DFT results

## YMnFeGe2 (space group I-4m2), (1 0 0) slab, 5.8 Å thick film
GGA-PBEsol results
vacuum work function: 4.05 eV

## Ba2CoN2 (space group I4/mmm), (0 0 1) slab, 6.3 Å thick film
r²SCAN results
magnetic moment per atom: 0.59 Bohr magnetons per atom

## CaW2B6 (space group Immm)
vdW-DF3-opt2 results
density of states within about 0.4 eV of the Fermi energy: 0.279 states/eV per atom

## Hf4AlP (space group I422), Nb-on-Hf substitution, site fraction 1/16
r²SCAN results
a-axis lattice constant: 6.558 Å
c-axis length: 5.183 Å
average nearest-neighbor distance at the 15-coordinate dopant site: 3.154 Å
change in average atomic volume: -0.960 %

## NpB2C (space group R-3m)
HSE results
density of states within about 0.4 eV of the Fermi energy: 0.210 states/eV per atom
spin polarisation of the electronic states near the Fermi level: 33.10 %
maximum local spin moment: 3.111 μ_B
lab value: ordered moment 1.05 μB (for Np, 4 K, 237Np Mössbauer spectroscopy)

## skippenite (Bi2Se2Te) (space group R-3m), Na substituting for Bi, 1 in 14
rVV10 results
ΔE_sub: 0.05 eV

## La6In2C (space group Fm-3m), neutral native In interstitial, 36-atom supercell, referenced to the pure elements
GGA-PBEsol results
remark: doubtful
ΔEf: 0.90 eV

## Hf2Zr2C3 (space group P-1)
MACE-MPA-0 (machine-learned potential) results
E_form: -0.87 eV atom⁻¹